Simulation summary

CuNi(SO4)2 [P21/c] by r²SCAN+U -> volume 11.3 Å³ per atom
La2S3 [Pnma] by r²SCAN+rVV10 -> volume 25.0 Å³ per atom; vs lab value: volume = 25.78 Å³/atom (diffraction)
Ba2SiSe5 [Cm] by r²SCAN+rVV10 -> volume 30.3 Å³ per atom
K4BrCl3 [Cmmm] by r²SCAN+rVV10 -> volume 31.5 Å³ per atom
Ba2InRuO6 [Fm-3m] by r2SCAN meta-GGA -> volume 13.9 Å³ per atom; vs lab value: Ba2InRuO6 (P-3m1): volume = 14.34 Å³/atom (diffraction)
RhGeSe [P21] by r2SCAN meta-GGA -> volume 17.9 Å³ per atom
AuSiF6 [P-1] by r2SCAN meta-GGA -> volume 12.6 Å³ per atom
Pd2HfSi [Cmcm] by r2SCAN meta-GGA -> volume 15.8 Å³ per atom
MoCrSi4 [C2/m] by r2SCAN meta-GGA -> volume 12.5 Å³ per atom
CrTiGeO6 [P42nm] by r²SCAN+U -> volume 9.8 Å³ per atom
NbVGa2 [P4/mmm] by r2SCAN meta-GGA -> volume 15.2 Å³ per atom
CdAl2Se2S2 [C2] by r2SCAN meta-GGA -> volume 24.4 Å³ per atom
BaIr2As2 [I4/mmm] by r2SCAN meta-GGA -> volume 21.5 Å³ per atom
TaNbAl2 [P4/mmm] by r2SCAN meta-GGA -> volume 16.6 Å³ per atom
C8H5NO [P21/c] by r²SCAN+rVV10 -> volume 9.8 Å³ per atom
MnCu2Au2 [C2/m] by r2SCAN meta-GGA -> volume 14.7 Å³ per atom
VMnGe [Pnma] by r2SCAN meta-GGA -> volume 14.2 Å³ per atom
MgB2O(OH)6 [P42/n] by r2SCAN meta-GGA -> volume 7.3 Å³ per atom; vs lab value: MgB2O(OH)6 (P42): volume = 7.42 Å³/atom (diffraction)
HfTiIr2 [Cmcm] by r2SCAN meta-GGA -> volume 16.3 Å³ per atom
GeVSe3 [P-1] by r²SCAN+rVV10 -> volume 22.6 Å³ per atom
CaAu6Ga4 [P-6] by r2SCAN meta-GGA -> volume 20.0 Å³ per atom
La5NiTe2 [Pbam] by r²SCAN+rVV10 -> volume 30.3 Å³ per atom
cuspidine-type Pr4Ga2O9 by r2SCAN meta-GGA -> volume 16.0 Å³ per atom; vs lab value: volume = 15.62 Å³/atom (295 K, diffraction)
CsCr3S5 [C2/m] by r2SCAN meta-GGA -> volume 20.2 Å³ per atom
Cs3NaZn2F9 [P-3m1] by r2SCAN meta-GGA -> volume 15.9 Å³ per atom
TlTbTe2 [R-3m] by r²SCAN+rVV10 -> volume 34.1 Å³ per atom
MnNpSn2S5 [Cmc21] by r²SCAN+rVV10 -> volume 24.5 Å³ per atom
Sc3Pd5In [P63/mcm] by r2SCAN meta-GGA -> volume 17.4 Å³ per atom
Ni3Ir [I4/mmm] by r2SCAN meta-GGA -> volume 11.6 Å³ per atom
Na5TbMo4O16 [I41/a] by r2SCAN meta-GGA -> volume 14.2 Å³ per atom; vs lab value: volume = 14.33 Å³/atom (diffraction)
Sr5In2As [I4/mcm] by r2SCAN meta-GGA -> volume 36.1 Å³ per atom
C9H9CuIN3 [P-1] by r²SCAN+rVV10 -> volume 10.9 Å³ per atom; vs lab value: volume = 11.33 Å³/atom (100 K, diffraction)